Simulation summary

[PET-OMAD-S+D3(BJ) (machine-learned potential)] ordered W0.5Mo0.5SSe in No. 187, -4.5% biaxial strain in (0001), no Poisson relaxation: strain energy = 71.45 meV atom⁻¹, avg. in-plane stress (+ = tension) = -15.70 GPa
[vdW-DF-cx] BaSrRu2O6 in Amm2, -0.5% uniaxial strain along [001]: N(E) within ~0.2 eV of EF = 0.659 states/eV per atom, strain energy = 0.129 meV atom⁻¹, σ_uniaxial (tensile > 0) = -0.811 GPa
[DFT-PBE] PdNiAuAg in No. 8: magnetic moment = 0.13 Bohr magnetons per atom
[DFT-PBEsol] Ti3Ta2Al11 in No. 99: atomic volume = 15.6 Å³/atom
[DFT-r2SCAN] CsO3Cl in No. 62, +2.4% equibiaxial strain in (001): longest Cs bond length in the first coordination shell = 3.397 Å
[PBE+SOC] ordered CsCd0.5Hg0.5H3 in No. 225: atomic volume = 16.1 Å³/atom
[rev-vdW-DF2] MoPF in No. 187: crystal density = 5.428 g/cc, mean nearest-neighbour (NN) spacing = 2.384 Å, unit cell dimension a = 2.844 Å, unit-cell edge length c = 12.74 Å, average P-site bond length (12 nearest neighbors) = 2.889 Å
[MACE-MPA-0 (machine-learned potential)] cubic CaRuO3: atomic volume = 12.2 Å³/atom; vs experiment: CaRuO3 (Pnma): volume 11.29 Å³/atom (diffraction)
[DFT-PBEsol] CoZn in No. 187, +2.25% equibiaxial strain in (0001): atomic volume = 12.0 Å³/atom
[DFT-r2SCAN] SiSCl2 in No. 12, in the SiSBr2 lattice: calculated bandgap energy = 0.00 eV
[PET-OMat-S (machine-learned potential)] Sn2Si3Ge5 in I-4m2: atomic volume = 24.9 Å³/atom
[DFT-r2SCAN] Al4NP2As in No. 160: atomic volume = 18.3 Å³/atom
[DFT-PBE] CSiO4 in No. 187 (remark: doubtful): hole eff. mass (directional harmonic avg.) = 1.921 m₀
[DFT (LDA)] AgCuAl6 in No. 123, -0.8% equibiaxial strain in (001): atomic volume = 15.1 Å³/atom
[PBE+D3(BJ)] zinc-blende ZnS in F-43m (remark: without LO-TO splitting): maximum zone-center phonon frequency (no LO-TO splitting) = 277 cm^-1; vs experiment: highest zone-centre phonon 277.5 cm⁻¹ (16 K, Raman scattering)
[DFT-PBEsol] Pt3Hg in No. 221: N(E) within ~0.2 eV of EF = 0.991 states/eV per atom, Fermi velocity averaged over the Fermi surface = 3.857 10⁵ m/s